monoclinic ZrTi$_{3}$Si$_{2}$Ge$_{2}$ [Pm] / DFT-PBEsol / average volume per atom: 15.8 A^3/atom
orthorhombic Cu$_{3}$Co [Imm2] / DFT-PBEsol / average volume per atom: 11.1 A^3/atom
orthorhombic SnSiO$_{4}$ [Cmmm], [100], [010] shear strain component = +4.5% / PET-OMat-S (machine-learned potential) / elastic strain energy: 4.317 meV/atom / stress in shear: 3.179 GPa
monoclinic Pt$_{2}$Pd$_{2}$GeSi$_{3}$ [Pm], +1% isotropic strain within the (001) plane / DFT-PBEsol / a: 5.668 angstrom / b: 3.597 angstrom / unit-cell parameter c: 5.968 angstrom / ρ$_{calc}$: 10.37 g/cm^3 / average nearest-neighbour interatomic distance: 2.443 angstrom / shortest bond length from Pt to its first coordination sphere: 2.425 angstrom
Li3As [P6/mmm] / SevenNet-0 (machine-learned potential) / average volume per atom: 21.8 A^3/atom [experiment: Li3As (P63/mmc): volume = 16.27 Å³/atom (diffraction)]
orthorhombic Hf$_{4}$Ti$_{4}$Si$_{5}$ [Cmmm], -1.5% isotropic strain within the (001) plane / MACE-MPA-0 (machine-learned potential) (remark: doubtful: it relaxed to a cell whose proportions differ from the given one's by over 8%) / elastic strain energy: 1.632 meV/atom / average of the two in-plane principal stresses (tension taken as positive): -0.987 GPa
monoclinic Rb$_{2}$SrPbBr$_{6}$ [P2$_{1}$/c] / PBE0@PBE / calculated bandgap energy: 4.07 eV
tetragonal Sr$_{2}$BiNbO$_{6}$ [P4/mmm], at 5 GPa / DFT-PBE / a: 4.223 angstrom / unit-cell parameter c: 8.389 angstrom / ρ$_{calc}$: 6.362 g/cm^3 / average nearest-neighbour interatomic distance: 2.218 angstrom / shortest bond length from Sr to its first coordination sphere: 2.947 angstrom / longest Sr bond length in the first coordination shell: 3.006 angstrom
willemite-II Si$_{3}$N$_{4}$, biaxially strained by -4.5% in the (110) plane, cell otherwise fixed / DFT-PBEsol (remark: doubtful) / hole conductivity effective mass (directional harmonic mean): 1.225 m₀
orthorhombic HfSi [Cmcm] / PET-MAD-S 1.6 (machine-learned potential) / ΔH$_{f}$: -0.45 eV/atom [experiment: HfSi (Pnma): formation enthalpy = -34 kcal/mol (298 K, listed as formation energy)]
zinc-blende InP [F-43m], -0.75% uniaxial strain along [110] / PET-MAD-S 1.6 (machine-learned potential) / elastic strain energy: 0.475 meV/atom / uniaxial stress (tension positive): -0.707 GPa
monoclinic Sn$_{3}$CdHgSe$_{5}$ [Cm] / DFT (LDA) / average volume per atom: 24.2 A^3/atom
monoclinic HfZrSi$_{3}$ [Cc], -3.6% isotropic strain within the (001) plane / DFT-r2SCAN / a: 5.301 angstrom / b: 12.81 angstrom / unit-cell parameter c: 5.292 angstrom / ρ$_{calc}$: 7.317 g/cm^3 / average nearest-neighbour interatomic distance: 2.538 angstrom / shortest bond length from Si to its first coordination sphere: 2.379 angstrom
monoclinic PbGeSi$_{2}$O$_{8}$ [C2] / SevenNet-0 (machine-learned potential) / VRH shear modulus G: 15.74 GPa / Hill Young's modulus E$_{H}$: 34.09 GPa / Poisson's ratio (Hill): 0.083 / polycrystalline P-wave velocity: 2.945 km/s / speed of sound (shear waves, polycrystal): 1.986 km/s / elastic Debye temperature θ$_{D}$: 255.6 K
trigonal GaAlAs$_{2}$ [P3m1], biaxially strained by +1.5% in the (0001) plane, cell otherwise fixed / HSE06@PBE / calculated minimum vertical band gap: 1.323 eV
orthorhombic W$_{3}$MoSe$_{8}$ [Imm2], -1.6% isotropic strain within the (010) plane / PBE+D3(BJ) / a: 3.228 angstrom / b: 25.70 angstrom / unit-cell parameter c: 5.591 angstrom / ρ$_{calc}$: 9.158 g/cm^3 / average nearest-neighbour interatomic distance: 2.524 angstrom / shortest bond length from W to its first coordination sphere: 2.521 angstrom